HSE06+D3 gives Cr2 K3 P3 S12 (P2_1/c, #14) (remark: it relaxed far from the starting structure) an energy of formation of -0.9 eV/atom. HSE06+D3 predicts that Ba1 Cu1 F1 Te1 (P4/nmm, #129) has an energy of formation of -2.2 eV/atom. revTPSS gives clinopyroxene calcium magnesium metasilicate a lattice constant a of 9.798 Å, a lattice constant b of 8.931 Å, a lattice constant c of 5.273 Å and a cell angle β of 105.90 degrees. When CaMgSi2O6 (C2/c) is measured, a = 9.743, b = 8.923, c = 5.251 Å (on the paper's own axes). r²SCAN+rVV10, harmonic predicts that wurtzite cadmium sulfide (P6_3mc, #186) (remark: without LO-TO splitting) has a top optical phonon of 300 cm-1. Measurements on CdS (F-43m) find a highest zone-centre phonon of 246 cm⁻¹ (film, 4.1 nm, 100 K, in situ resonant Raman). RPBE predicts that Eu1 Ir2 Si2 (I4/mmm, #139) has a longitudinal speed of sound of 4.75 km/s, a transverse speed of sound of 2.88 km/s and a Debye temperature of 363 K. In experiments on it, the Debye temperature is 270 K (single crystal, calorimetric, low-temperature specific heat). SCAN predicts that cubic cadmium selenide (F-43m, #216) has an isotropic shear modulus of 16.2 GPa, an isotropic Young's modulus of 44.0 GPa, an isotropic Poisson's ratio of 0.361, an elastic constant C11 of 64.7 GPa, an elastic constant C12 of 46.6 GPa and an elastic constant C13 of 46.6 GPa. When CdSe (F-43m) is measured, the Young's modulus is 53 GPa (film, on GaSb (211)B substrate, nanoindentation). When CdSe (P63mc) is measured, the shear modulus is 15.3 GPa and the Poisson's ratio is 0.37. BLYP predicts that Bi2 I4 O13 (P2_12_12_1, #19) has an energy of formation of -0.5 eV/atom. DFT-PBEsol gives B3 Cr5 (I4/mcm, #140) a lattice constant a of 5.386 Å and a lattice constant c of 9.858 Å. Experiment gives it a = 5.478, c = 10.092 Å (powder, X-ray diffraction).